Calculated properties

At the MACE-MPA-0 (machine-learned potential) level, VWN$_{2}$ in Imm2 shows a mean atomic volume of 9.4 A^3/atom.
According to PET-MAD-S 1.6 (machine-learned potential), KYF4 in R-3m has a mean atomic volume of 15.9 A^3/atom. Experiment gives KYF4 (P32) a volume of 16.39 Å³/atom (293 K, diffraction).
At the PET-MAD-S 1.6 (machine-learned potential) level, Lu$_{2}$ScAl$_{9}$ in P$\bar{3}$m1 shows a mean atomic volume of 18.0 A^3/atom.
According to revPBE, CoFe in Pm$\bar{3}$m has a mean atomic volume of 11.8 A^3/atom. In experiments on it, the volume is 11.66 Å³/atom (diffraction).
At the PET-MAD-S 1.6 (machine-learned potential) level, Ti$_{3}$CoPd$_{2}$Ge$_{3}$ in Amm2 (-1% uniaxial strain along [001]) shows a mean atomic volume of 14.8 A^3/atom.
At the PET-OMat-S (machine-learned potential) level, KLaZrTiO6 in P2/m (at 1.5 GPa) shows a mean atomic volume of 13.2 A^3/atom.
At the LDA level, MoAs in P6$_{3}$/mmc shows a mean atomic volume of 15.5 A^3/atom.
According to PBEsol, In4TeSeS2 in Pm (-2.25% biaxial strain in the (001) plane) has a mean atomic volume of 25.1 A^3/atom.
According to LAK, AlAs has a mean atomic volume of 23.5 A^3/atom. Experimentally, it has a volume of 22.67 Å³/atom (diffraction).
At the PBE level, half-Heusler YNiBi in F-43m shows a mean atomic volume of 22.8 A^3/atom.
According to MACE-MPA-0+D3(BJ) (machine-learned potential), Pb$_{2}$ZrTiO$_{6}$ in P4mm has a mean atomic volume of 14.0 A^3/atom.
According to PET-OMAD-S (machine-learned potential), WMo$_{2}$N$_{3}$ in P$\bar{3}$m1 has a mean atomic volume of 9.8 A^3/atom.
At the SevenNet-l3i5 (machine-learned potential) level, WMoN2 in Pmm2 (+1.5% uniaxial strain along [010]) shows a mean atomic volume of 10.4 A^3/atom.
At the PET-MAD-S 1.6 (machine-learned potential) level, TiTaAl$_{6}$ in P4/mmm (-1% biaxial strain in the (001) plane) shows a mean atomic volume of 15.4 A^3/atom.
At the PBE+U level, Sr$_{4}$Ni$_{6}$WO$_{16}$ in Fmm2 shows a mean atomic volume of 17.5 A^3/atom.
At the rVV10 level, WMoS$_{2}$Te$_{2}$ in P3m1 shows a mean atomic volume of 22.2 A^3/atom.
At the MACE-MPA-0 (machine-learned potential) level, InGaNAs in R3m shows a mean atomic volume of 19.5 A^3/atom.
According to PBE, InGaN$_{2}$ in Pna2$_{1}$ has a mean atomic volume of 13.7 A^3/atom.
According to PBEsol, cubic K2SiF6 in Fm-3m (+3% uniaxial strain along [111]) has a mean atomic volume of 14.9 A^3/atom. Measurements on unstrained K2SiF6 (Fm-3m) find a volume of 14.99 Å³/atom (diffraction).
At the LDA level, Pb$_{2}$HfSnO$_{6}$ in C2/m shows a mean atomic volume of 13.2 A^3/atom.
According to PBEsol, LiRuN in P6$_{3}$mc (+1.6% biaxial strain in the (0001) plane) has a mean atomic volume of 12.6 A^3/atom.
According to PBEsol, In$_{4}$SbAs$_{2}$P in P$\bar{4}$2m (-3% biaxial strain in the (110) plane) has a mean atomic volume of 28.0 A^3/atom.
At the MACE-MPA-0 (machine-learned potential) level, SnSi5 in Imm2 (at 1 GPa) shows a mean atomic volume of 22.5 A^3/atom.
At the PET-OMAD-S (machine-learned potential) level, Zr$_{2}$MoRu$_{3}$Si$_{3}$ in Amm2 (+1.5% biaxial strain in the (001) plane) shows a mean atomic volume of 15.2 A^3/atom.
According to r²SCAN, LiGaMo$_{2}$O$_{8}$ in P$\bar{1}$ (-3.6% biaxial strain in the (010) plane) has a mean atomic volume of 12.4 A^3/atom. As measured, unstrained LiGaMo2O8 (P-1) has a volume of 12.93 Å³/atom (293 K, diffraction).
According to GFN1-xTB (tight binding), Ga$_{2}$Al$_{5}$P$_{2}$As$_{5}$ in R3m has a mean atomic volume of 22.1 A^3/atom.
At the MACE-MPA-0 (machine-learned potential) level, Sr$_{2}$CoVO$_{6}$ in P4/mmm (at 8 GPa) shows a mean atomic volume of 11.2 A^3/atom.
According to PBE+D3(BJ), BiYO$_{3}$ in Pmm2 has a mean atomic volume of 16.6 A^3/atom.
According to PBEsol, K$_{2}$AgGaCl$_{6}$ in Fm$\bar{3}$m has a mean atomic volume of 24.9 A^3/atom.
At the SevenNet-0 (machine-learned potential) level, Co4NiAl5 in P4/m (-2.4% biaxial strain in the (001) plane) shows a mean atomic volume of 11.5 A^3/atom.
At the PBEsol level, In2AlGaN4 in Cm (+1% biaxial strain in the (100) plane) shows a mean atomic volume of 13.2 A^3/atom.
At the revPBE+D3(BJ) level, CsCl-type RbBr in Pm$\bar{3}$m shows a mean atomic volume of 35.9 A^3/atom. Experiment gives RbBr (Fm-3m) a volume of 40.65 Å³/atom (diffraction).